Computed values

Cl2HgPb2Te2 in No. 12 / mBEEF (remark: doubtful: it includes the strain energy of another functional's geometry) / heat of formation -0.62 eV/atom
Zr4VGe3 in I4/mcm / LDA+SOC (remark: doubtful: it includes the strain energy of another functional's geometry) / heat of formation -0.77 eV/atom
Ag2CaI4 in No. 12 / GGA-PBEsol / heat of formation -0.95 eV/atom
HfSSe in No. 186 / rev-vdW-DF2 / heat of formation -1.34 eV/atom
Co4SnZn3 in No. 139 / SCAN+rVV10 / heat of formation 0.09 eV/atom
SrPbO3 (strontium metaplumbate) in No. 140 / GGA-PBEsol / heat of formation -1.79 eV/atom; vs experiment: SrPbO3 (Pnma): formation enthalpy -949.4 kJ/mol (powder, 298.15 K, isoperibol solution calorimetry in 6M HCl)
GaVO4 (gallium orthovanadate) in No. 30 / r²SCAN / heat of formation -2.29 eV/atom
Co2Mn2Ni3 in No. 65 / GGA-PBEsol (remark: not the ground state) / heat of formation 0.08 eV/atom
Al2SSeTe in P1, P1 order with 52% unlike pairs / r²SCAN / heat of formation -0.90 eV/atom
In5LaSr4 in No. 123 / HSE06 / heat of formation -0.49 eV/atom
In3Pd2Y in No. 191 / RPA@r2SCAN / heat of formation -0.59 eV/atom
AgNi in No. 51, spins ferromagnetic / GGA-PBEsol / heat of formation 0.28 eV/atom
MoPtSe2Te2 in No. 164 / HSE06 (remark: doubtful: it includes the strain energy of another functional's geometry) / heat of formation -0.27 eV/atom
Pd3Rh3ScY5 in No. 44 / MACE-MPA-0 (machine-learned potential) / heat of formation -0.87 eV/atom
CrGa3 in No. 139 / PET-OMat-S (machine-learned potential) (remark: not the ground state) / heat of formation 0.06 eV/atom
B2SbAs in Cm, Cm order with 50% unlike pairs / HSE06 / heat of formation 0.16 eV/atom
ordered Sn1.5Si1.5P4 in No. 6 / PET-OMAD-S (machine-learned potential) / heat of formation 0.12 eV/atom
Mo4STe9V in No. 8 / PET-OMat-S (machine-learned potential) (remark: doubtful: it includes the strain energy of another functional's geometry) / heat of formation -0.31 eV/atom
LaO9ScY4 in No. 8 / BEEF-vdW (remark: doubtful: it includes the strain energy of another functional's geometry) / heat of formation -3.54 eV/atom
Sn2Te5 in No. 12 / WC (remark: doubtful: it relaxed to a cell whose proportions differ from the given one's by over 8%) / heat of formation -0.09 eV/atom
HfMgN2 in No. 141 / LAK (remark: doubtful: it includes the strain energy of another functional's geometry) / heat of formation -1.67 eV/atom
ordered In0.75Al0.25Sb0.375As0.625 in No. 160 / GGA-PBEsol / heat of formation -0.15 eV/atom
Ta6C in P-31m / r²SCAN / heat of formation -0.09 eV/atom
Au3Mg4 in I4/mmm / PET-OMat-S (machine-learned potential) / heat of formation -0.47 eV/atom
Cd5Hg3S8 in P3m1 / r²SCAN / heat of formation -0.57 eV/atom
ordered Ti0.5Hf0.5Mn2 in No. 164 / r²SCAN (remark: doubtful: it includes the strain energy of another functional's geometry) / heat of formation 0.00 eV/atom
Nb5Pd in No. 65 / GGA-PBEsol / heat of formation -0.11 eV/atom
Co3Mn5Ta3Zn in No. 156 / LDA (remark: doubtful: it includes the strain energy of another functional's geometry) / heat of formation -0.24 eV/atom
AgAs4Hf2 in No. 115 / HSE06 (remark: doubtful: it includes the strain energy of another functional's geometry) / heat of formation -0.69 eV/atom
InNi4Si3Y2 in No. 115 / GGA-PBEsol / heat of formation -0.75 eV/atom
CdFO2Sb in No. 11 / rev-vdW-DF2 / heat of formation -1.68 eV/atom
AlMg2 in No. 15 / SevenNet-l3i5 (machine-learned potential) / heat of formation 0.02 eV/atom